Computed values

TaTiSiGe (space group Pmm2, No. 25); r²SCAN+rVV10; electronic density of states near the Fermi level (within about 0.2 eV): 0.482 states/eV per atom
BiFePb₂O₆ (space group P4/mmm, No. 123); LAK; calculated band gap: 0.0 eV
Hf₂ZrBa₃O₉ (space group Cmmm, No. 65); MACE-MPA-0+D3(BJ) (machine-learned potential); lowest zone-center optical phonon frequency (negative if imaginary): 80.47 cm^-1
Sr2LaRuO6 (space group R-3); MACE-MPA-0 (machine-learned potential); compression modulus: 115 GPa
ordered SnZr₀.₅Ti₀.₅O₃ (space group Pmm2, No. 25), +3% uniaxial strain along [001]; HSE03; calculated lowest direct band-gap energy E_dir: 2.687 eV
SbB₆N₇ (space group Fmm2, No. 42); PET-OMat-S+D3(BJ) (machine-learned potential); formation enthalpy: -0.7 eV atom⁻¹
Be₂MgH₆ (space group C222, No. 21); PBEsol (remark: doubtful); CBM effective mass: 0.63 m₀
thorium monosilicide (space group P6₃/mmc, No. 194), +3% uniaxial strain along [0001], other dimensions held; LDA; electronic density of states near the Fermi level (within about 0.2 eV): 0.401 states/eV per atom; average band velocity magnitude at E_F: 2.642 10⁵ m/s; E_strained − E_unstrained: 15.53 meV atom⁻¹; axial stress under uniaxial loading (tensile positive): 4.998 GPa
Pd₂SrAs₂ (space group P4/nmm, No. 129); PBEsol; density ρ: 7.687 g/cm³; mean distance to the closest neighbouring atom: 2.675 Å; unit cell dimension a: 4.400 Å; length of lattice vector c: 10.05 Å; average first-shell bond length around the Pd site: 2.535 Å
NbTi₅C₃N₃ (space group P3m1, No. 156), -1% uniaxial strain along [1-100]; MACE-MPA-0 (machine-learned potential); atomic volume: 10 Å3/atom
BaAl2SnO6 (space group P4/mmm); PBEsol; formation enthalpy: -2.4 eV atom⁻¹
Ta2NbVSi2 (space group P3m1); PET-OMat-S (machine-learned potential); atomic volume: 17 Å3/atom
AlGa₂N₃ (space group P3m1, No. 156); LDA; CBM effective mass: 0.22 m₀
germanium monoselenide, two-dimensional crystal, +2.4% uniaxial strain along a shortest lattice vector, other dimensions held; PBEsol; electron affinity (EA): 3.6 eV
CrCuAs (space group P-62m); r²SCAN (remark: not the ground state); electronic density of states near the Fermi level (within about 0.2 eV): 0.262 states/eV per atom; near-E_F spin polarization: 97.95 %; highest spin magnetic moment among all atomic sites: 3.675 Bohr magnetons
2H-tungsten diselenide, -1.6% uniaxial strain along [1-100]; PBE+D3(BJ); atomic volume: 20 Å3/atom; vs experiment: unstrained WSe2 (P63/mmc): volume = 20.26 Å³/atom (diffraction)
V₆O₇F₅ (space group Amm2, No. 38), Amm2 order with 60% unlike pairs; r²SCAN; electronic density of states near the Fermi level (within about 0.4 eV): 0.363 states/eV per atom; near-E_F spin polarization: 100 %; highest spin magnetic moment among all atomic sites: 1.621 Bohr magnetons
MnI2 (space group C2/m), +0.8% uniaxial strain along [010]; LDA (remark: doubtful); CBM effective mass: 1.12 m₀
vanadium monoxide (space group I4/mmm, No. 139), at 2 GPa; rSCAN; highest spin magnetic moment among all atomic sites: 2.493 Bohr magnetons
MgZn4O5 (space group Cm); rigid-ion Morse (force field); lowest zone-center optical phonon frequency (negative if imaginary): 115.1 cm^-1
AlB₅N₄P₂ (space group Cm, No. 8); LDA; CBM effective mass: 0.97 m₀
Bi₂CdSb₂Te₇ (space group P3m1, No. 156); LDA (remark: doubtful: the gap is so narrow that the bands may be crossed or inverted); calculated band gap: 0.1 eV
SnSi3 (space group P-4m2); PBE (remark: without LO-TO splitting); highest phonon wavenumber at q = 0 (without LO–TO splitting): 443 cm^-1
Sc3InN4 (space group Cmmm); MACE-MPA-0+D3(BJ) (machine-learned potential); compression modulus: 208 GPa